DFT results

Calculations on BaCuSi (space group P213, #198) with HSE yield a calculated band gap of 0.00 eV. As measured, CaSnO3 (Pnma) has an ionisation energy of 8.207 eV (film, 17 nm, in situ UPS). Calculations on the (100) surface of CaSnO3 (space group Pnma) (5.7 Å film) with HISS+SOC yield an ionization energy of 7.29 eV. With HSE, we obtain for a S-for-As substitution (SAs) in CsKAs2P (space group Fmmm, #69) (substitution level 1/12) a calculated gap between filled and empty levels of 0.506 eV, a net spin moment of the cell of 1 μB and a largest spin moment on one atom of 0.129 μB. Calculations on the (11-20) surface plane of Ru4RhNi (space group P3m1, #156) (4.0 Å thick) with PET-OMat-S (machine-learned potential) yield a surface energy of 2.80 J/m². Calculations on the neutral Ga vacancy (VGa) (site 1 of 3) in Y4ZnGa3 (space group Pmm2, #25) (32-atom supercell) with HSE yield a density of states within about 0.4 eV of the Fermi level of 0.704 states/eV per atom. Calculations on a (001)-cut slab of Pt3AgCu8 (approximately 13 Å thick, {111} in cubic notation, with nickel replacing the outermost copper) with r²SCAN yield a magnetic moment of 0.16 μB per atom. Calculations on the (110) surface of Co2ZnAl3 (space group P4/mmm) (6.1 Å film) with r2SCAN+rVV10 (remark: doubtful) yield a spin polarisation near the Fermi level of -4.00 %. Calculations on a Ni-for-Cu substitution (NiCu) in Sr2CuO2At (space group R-3m, #166) (substitution level 1/4) with r2SCAN+rVV10 yield a net spin moment of the cell of 1 μB and a largest spin moment on one atom of 0.838 μB. With HSE, we obtain for the (10-10) surface plane of MgCuSb (space group P63mc, #186) (3.7 Å thick) a work function of 4.52 eV. With HSE, we obtain for a neutral Se antisite on the S site (SeS) in Y6PSe3S2 (space group C2/m, #12) (36-atom cell, chemical potentials of the pure elements) (remark: doubtful: it includes the strain energy of another functional's geometry) a formation energy of 0.49 eV. With GGA-PBEsol, we obtain for a (11-20) film of MgIr2Zn6 (about 7 Å thick ({10-10} on the underlying hexagonal axes), with Ag for the outermost Zn) a calculated band gap of 0.00 eV. With SevenNet-0 (machine-learned potential), we obtain for a Sn-for-In substitution (SnIn) (site 1 of 5) in ordered In0.625Ga0.375P (space group P1, #1) (substitution level 1/10) a substitution energy of 0.27 eV. With GGA-PBEsol, we obtain for Rh4CoNi5 (space group C2/m, #12) a density of states within about 0.2 eV of the Fermi level of 1.593 states/eV per atom, a spin polarisation near the Fermi level of -12.09 %, a shear modulus (Hill average) of 115.0 GPa, a Young's modulus (Hill average) of 297.9 GPa, a largest spin moment on one atom of 1.726 μB and a Poisson's ratio (Hill average) of 0.295. Calculations on the (110) surface plane of Mg3Zn2Sn (space group P4/mmm, #123) (7.0 Å thick) with DFT-LDA (remark: doubtful: it includes the strain energy of another functional's geometry) yield a surface energy of 0.72 J/m². Calculations on Cd4AlGa3As4S4 (space group R3m, #160) with r²SCAN yield an electron effective mass of 0.09 electron masses. With PET-MAD-S 1.6 (machine-learned potential), we obtain for Ba8Ca (space group I4/mmm) a bulk modulus of 8 GPa.